Calculated properties

compound, symmetry, system, expt., method, V/N [Å3/atom]
Ti2Ni, Fd-3m, -, volume 14.94 Å³/atom (diffraction), MEAM (force field), 14.6
ordered Ge₀.₅Sn₂.₅N₄, F-43m, -, -, PBEsol, 12.7
Ti₂CN, Pmm2, -, -, PBE, 10.4
ordered Si₀.₅Ge₀.₄Sn₀.₁, R3m, external pressure of 2 GPa, -, LAK, 22.7
ε-titanium(II) hydride, I4/mmm, -, volume 7.25 Å³/atom (diffraction), LAK, 7.3
Ni₃Fe, I4/mmm, +1.2% (001) biaxial strain, unstrained Ni3Fe (Pm-3m): volume 11.14 Å³/atom (diffraction), EAM (force field), 10.6
ordered Ge₀.₇₅Si₀.₂₅O₂, P2/m, -, -, r2SCAN, 8.9
Co₆HgSn, R-3m, -, -, SevenNet-l3i5 (machine-learned potential), 13.1
ordered Mg₀.₆₂₅Zn₀.₃₇₅O, R3m, -0.5% (0001) biaxial strain, -, PBE, 9.8
ordered Cd₀.₅Zn₀.₅S, R3m, -, -, WC, 21.9
Pt₄Ni₂CuAgAl₈, Imm2, -, -, PET-OMat-S (machine-learned potential), 14.1
Cs₂CdPbBr₆, P4/mmm, +1.5% (100) biaxial strain, -, r2SCAN, 39.1
GaScO₃, R-3, +0.75% axial strain in the [11-20] direction, -, PET-OMat-S (machine-learned potential), 11.0
NbBGe2, R3m, -, -, PBE, 15.6
MoSTe, R3m, at 2 GPa, -, PBE+D3(BJ), 19.5
CoNiAl₂, P4/mmm, external pressure of 6 GPa, -, PBEsol, 11.2
SnGe₃SSe₃, Pm, -1.5% axial strain in the [001] direction, -, rev-vdW-DF2, 23.6
Y₂InN₃, I4/mmm, -, -, PBEsol, 13.8
PtCuCo, F-43m, -, -, PBEsol, 14.3
KSrCO3F, P-6m2, +3% uniaxial strain along [0001], "unstrained KSrCO3F (P-6m2): volume 16.07 Å³/atom (293 K, diffraction)", CHGNet 0.3.0 (machine-learned potential), 17.0
PdAgCu₂, P4/mmm, +0.75% (001) biaxial strain, -, EAM (force field), 14.1
ScVAlAs, Pm, -, -, PBEsol, 16.3
Rb₂AgInF₆, Fm-3m, -, -, r2SCAN, 17.7
indium monobismuthide (InBi), Immm, +1% axial strain in the [100] direction, unstrained InBi (P4/nmm): volume 29.88 Å³/atom (diffraction), MACE-MPA-0 (machine-learned potential), 30.7